Simulation summary

Compound  Symmetry  System  Functional  Result  expt.
Cs2LiVO4  Cmc21  -  PBE+U  V/N 20.0 A^3/atom  volume = 19.02 Å³/atom (diffraction)
WMoTe4  -  sheet  HSE06@PBE  E_vac − E_VBM 4.87 eV  -